DFT results

Q: What does r2SCAN give for tetragonal K$_{3}$NaSe$_{8}$Sn$_{3}$ [P4/nbm]?
A: The a-axis length is 8.239 angstrom and the c lattice constant is 13.799 angstrom.

Q: What does B3LYP give for tetragonal BCo$_{2}$ [I4/mcm]?
A: The a-axis length is 4.952 angstrom and the c lattice constant is 4.380 angstrom.
Measurements on it find a = 5.01, c = 4.21 Å (CuAl2 type (C16)).

Q: What does HSE06+D3 give for monoclinic CdGe$_{2}$Na$_{2}$Se$_{6}$ [Cc]?
A: The a-axis length is 7.422 angstrom, the cell length b is 13.053 angstrom, the c lattice constant is 11.911 angstrom and the interaxial angle β is 98.01 °.

Q: What does HSE06+D3 give for 3C-AlN?
A: The a-axis length is 4.332 angstrom.
Experimentally, AlN (F-43m) has a = 4.38 Å (zincblende, 298 K).

Task: estimate the HSEsol result for hcp Ru [P63/mmc].
Answer: a-axis length 2.666 angstrom and c lattice constant 4.207 angstrom
As measured, it has a = 2.706, c = 4.282 Å (hcp).

Task: estimate the LDA result for TbVO4 [I41/amd].
Answer: a-axis length 7.067 angstrom and c lattice constant 6.195 angstrom
As measured, TbVO4 (I41/amd) has a = 7.183, c = 6.331 Å (tetragonal zircon, diffraction).

Q: What does PBE give for Cu [Fm-3m]?
A: The a-axis length is 3.629 angstrom.
Experimentally, it has a = 3.582 Å (180 K, diffraction).

Task: estimate the rVV10 result for CHf$_{2}$Sn MAX phase.
Answer: a-axis length 3.367 angstrom and c lattice constant 14.528 angstrom
When it is measured, a = 3.32, c = 14.388 Å.

Q: What does rVV10 give for monoclinic Cl$_{5}$KPb$_{2}$ [P2$_{1}$/c]?
A: The a-axis length is 8.859 angstrom, the cell length b is 7.935 angstrom, the c lattice constant is 12.573 angstrom and the interaxial angle β is 89.97 °.

Task: estimate the LDA result for cubanite (CuFe$_{2}$S$_{3}$) (remark: it relaxed far from the starting structure).
Answer: a-axis length 5.786 angstrom, cell length b 9.476 angstrom and c lattice constant 6.209 angstrom
Experiment gives CuFe2S3 (Pnma) a = 6.234, b = 11.12, c = 6.468 Å (X-ray focusing powder camera, on the paper's own axes).

Task: estimate the MS2 result for hexagonal Ga$_{2}$Y [P6/mmm].
Answer: a-axis length 4.177 angstrom and c lattice constant 4.074 angstrom
Experiment gives it a = 4.217, c = 4.111 Å (AlB2 type).

Q: What does r2SCAN0 give for cubic F$_{3}$KMn?
A: The a-axis length is 4.165 angstrom.
As measured, F3KMn (Pm-3m) has a = 4.19 Å (perovskite, cubic or pseudocubic perovskite cell).

Task: estimate the optB88-vdW result for B20 CrSi.
Answer: a-axis length 4.603 angstrom
As measured, it has a = 4.629 Å (cubic B20, X-ray diffraction).

Task: estimate the r2SCAN+rVV10 result for orthorhombic Ba$_{3}$Ho$_{2}$P$_{4}$S$_{16}$ [Pbcn].
Answer: a-axis length 19.078 angstrom, cell length b 10.231 angstrom and c lattice constant 12.578 angstrom
When it is measured, a = 19.088, b = 10.248, c = 12.565 Å (293 K, diffraction, on the paper's own axes).

Q: What does optB86b-vdW give for half-Heusler CdLiP?
A: The a-axis length is 6.084 angstrom.
Experiment gives CdLiP (F-43m) a = 6.087 Å (MgAgAs type).

Q: What does revPBE+D3 give for SmScO3 [Pnma]?
A: The a-axis length is 5.774 angstrom, the cell length b is 7.966 angstrom and the c lattice constant is 5.511 angstrom.
Experiment gives SmScO3 (Pnma) a = 5.758, b = 7.975, c = 5.531 Å (diffraction, on the paper's own axes).

Q: What does PBE0 give for orthorhombic K$_{3}$S$_{4}$Sb?
A: The a-axis length is 10.820 angstrom, the cell length b is 11.474 angstrom and the c lattice constant is 7.768 angstrom.
In the lab, K3S4Sb (Cmc21) shows a = 10.731, b = 11.279, c = 7.709 Å (powder, 295 K, synchrotron X-ray diffraction, on the paper's own axes).

Q: What does B3LYP give for argyrodite-type Ag$_{7}$AsS$_{6}$?
A: The a-axis length is 10.905 angstrom.
In experiments on Ag7AsS6 (P213), a = 10.475 Å (diffraction).

Q: What does PBE0 give for alpha-Dy$_{2}$S$_{3}$?
A: The a-axis length is 7.288 angstrom, the cell length b is 3.873 angstrom and the c lattice constant is 15.131 angstrom.
In experiments on it, a = 7.284, b = 3.881, c = 15.143 Å (diffraction, on the paper's own axes).

Task: estimate the BLYP result for NbRh3 [Pm-3m].
Answer: a-axis length 3.953 angstrom
Measurements on it find a = 3.857 Å (diffraction).

Task: estimate the rev-vdW-DF2 result for alpha-ThSi2-type LaSi$_{2}$ [I4$_{1}$/amd].
Answer: a-axis length 4.319 angstrom and c lattice constant 13.862 angstrom
When it is measured, a = 4.281, c = 13.75 Å (diffraction).

Q: What does B3LYP give for L21 GeMnRu$_{2}$?
A: The a-axis length is 6.055 angstrom.
Experiment gives it a = 5.985 Å (powder).

Task: estimate the r2SCAN+rVV10 result for cubic As$_{2}$Cd$_{4}$I$_{3}$ [Pa$\bar{3}$].
Answer: a-axis length 13.018 angstrom
Experimentally, it has a = 12.993 Å (diffraction).

Q: What does HSEsol give for CsNO3 [P31]?
A: The a-axis length is 10.801 angstrom and the c lattice constant is 7.648 angstrom.
When it is measured, a = 10.95, c = 7.716 Å (II (trigonal), 298 K).